Within DFT (PBEsol), Bi2 Ge1 Se1 Te3 (Imm2) is found to have a V/N of 31.8 Å^3/atom. rutile (titania) (+2% [001] uniaxial strain) was studied in rSCAN, where its V/N equals 10.5 Å^3/atom. Experiment gives unstrained TiO2 (P42/mnm) a volume of 10.38 Å³/atom (diffraction). Within GFN1-xTB (tight binding), C1 Ge5 Si6 (P3m1) (at 6 gigapascals) is found to have a V/N of 19.8 Å^3/atom. Within rev-vdW-DF2, Pd1 Pt1 S1 Se3 (P2₁) is found to have a V/N of 21.7 Å^3/atom. alpha-silicon nitride was studied in DFT (PBE), where its V/N equals 10.7 Å^3/atom. When it is measured, the volume is 10.49 Å³/atom (diffraction). Within PBE+U, Cd1 Mn2 O5 (Cmcm) is found to have a V/N of 12.4 Å^3/atom. Within DFT (PBE), As1 In2 Sb1 (P4̄m2) is found to have a V/N of 32.7 Å^3/atom. Eu1 Ge2 Pt1 (Immm) was studied in PBE+U, where its V/N equals 21.2 Å^3/atom.